r²SCAN+U gives MnWO₄ [Cmcm, no. 63] a mean atomic volume of 14.3 A^3/atom. Measurements on MnWO4 (P2/c) find a volume of 11.53 Å³/atom (diffraction).

r2SCAN predicts that Hf₈ON₂ [C2/m, no. 12] has a mean atomic volume of 16.7 A^3/atom.

r2SCAN predicts that Ag₃HgF₇ [Cm, no. 8] has a mean atomic volume of 15.2 A^3/atom.

r²SCAN+rVV10 gives Tl₂CuHgBr₆ [C2/m, no. 12] a mean atomic volume of 30.6 A^3/atom.

r²SCAN+rVV10 predicts that NaVP₂Se₆ [C2, no. 5] has a mean atomic volume of 24.4 A^3/atom.

r2SCAN predicts that Ti2CuIn [P4/mmm] has a mean atomic volume of 16.7 A^3/atom.

r2SCAN predicts that MgCoNiSn [F-43m] has a mean atomic volume of 14.4 A^3/atom.

r2SCAN predicts that LiAlSeS [Cc, no. 9] has a mean atomic volume of 21.4 A^3/atom.

r²SCAN+rVV10 gives CsAgCeCl₆ [P3̄1c, no. 163] a mean atomic volume of 35.1 A^3/atom.

r²SCAN+rVV10 gives NaCeBrCl₄ [C2/m, no. 12] a mean atomic volume of 31.7 A^3/atom.

r²SCAN+rVV10 gives CaHf₃TiSe₈ [R3̄m, no. 166] a mean atomic volume of 25.3 A^3/atom.

r2SCAN gives Mn4Co8GaSi3 [R-3m] a mean atomic volume of 11.0 A^3/atom.